At the r²SCAN level, tetragonal Au-Zn compound AuZn [No. 141] shows an average volume per atom of 15.7 Å³/atom. In experiments on AuZn (Pm-3m), the volume is 15.58 Å³/atom (diffraction).

According to r²SCAN, cubic Rb3Ca4F12 (rubidium calcium fluoride) [No. 204] has a μ_0M of 0.033 T and a DOS spin polarization at E_F of -99 %.

At the r²SCAN level, tetragonal ZnAs2 (zinc arsenide) [No. 98] shows a distance to the convex hull of 82 meV/atom, an E_coh of 2.55 eV atom⁻¹ and a crystallographic density D_x of 5.55 g/cm^3. Experiment gives ZnAs2 (orthorhombic) a density of 5.08 g/cm³.

At the r²SCAN+rVV10 level, triclinic C17H16N2S3 [No. 2] shows an effective hole mass along a direction 5° from the a axis of 3.3 m_0, a hole eff. mass (5° from ab-plane normal) of 21 m_0 and an effective hole mass at 5 degrees from the direction perpendicular to the a–c plane of 47 m_0.

At the r²SCAN level, orthorhombic Ti-Zn-Ga compound Ti3Zn2Ga [No. 65] shows an elastic shear modulus of 65.5 GPa, a modulus of elasticity in tension of 166 GPa, a Poisson's ratio of 0.27, a crystallographic density D_x of 6.16 g/cm^3, a bulk modulus of 118 GPa and a universal anisotropic index of 1.7.

According to r²SCAN, cubic Mo4Fe2N (molybdenum iron nitride) [No. 227] has a Fe magnetic moment of 2.42 μB.

According to HSE06, rhombohedral I6Li2Se [No. 148] has a calculated band gap E_g of 2.31 eV.

At the r²SCAN level, Hf2ZrPd4P4 [Pm] shows a calculated band gap E_g of 0.00 eV.